First-principles data

We ran DFT-r2SCAN on B20 CoSi (+1.5% uniaxial strain along [111]) and found that its atomic volume is 11 Å³ per atom.

We ran DFT-PBEsol on ZnSnBi2 [I-42d] (-1.5% uniaxial strain along [001]) and found that its atomic volume is 34 Å³ per atom.

When bcc Mo (-3% uniaxial strain along [001]) is calculated with DFT-r2SCAN, the atomic volume is 15 Å³ per atom. As measured, unstrained Mo (Im-3m) has a volume of 15.58 Å³/atom (diffraction).

We ran r²SCAN+SOC on Au2CuSbSe4 [I-42m] (at 1 GPa) and found that its atomic volume is 25 Å³ per atom.

When Ta4GaC2As [P-6m2] is calculated with SCAN, the atomic volume is 14 Å³ per atom.

When LaNi2P2 [I4/mmm] (+1% biaxial strain in the (001) plane) is calculated with DFT-PBEsol, the atomic volume is 15 Å³ per atom. When unstrained LaNi2P2 (I4/mmm) is measured, the volume is 15.47 Å³/atom (diffraction).

We ran HSEsol on InGa3NAs3 [Pm] (+2% biaxial strain in the (010) plane) and found that its atomic volume is 21 Å³ per atom.

We ran DFT-r2SCAN on CsRbV2N4 [F-43m] (+2% uniaxial strain along [110]) and found that its atomic volume is 18 Å³ per atom.

When NbNi2Cu [I4/mmm] is calculated with DFT-r2SCAN, the atomic volume is 12 Å³ per atom.

When TiMn2Ga [Fm-3m] (+2.4% biaxial strain in the (001) plane) is calculated with MACE-MPA-0 (machine-learned potential), the atomic volume is 14 Å³ per atom.

When GeSi3O8 [Cmmm] is calculated with PET-MAD-S 1.6 (machine-learned potential), the atomic volume is 8 Å³ per atom.

When coesite (SiO2) [C2/c] (-1.2% biaxial strain in the (100) plane) is calculated with DFT-PBEsol, the atomic volume is 11 Å³ per atom. Experiment gives unstrained SiO2 (C2/c) a volume of 12.71 Å³/atom (diffraction).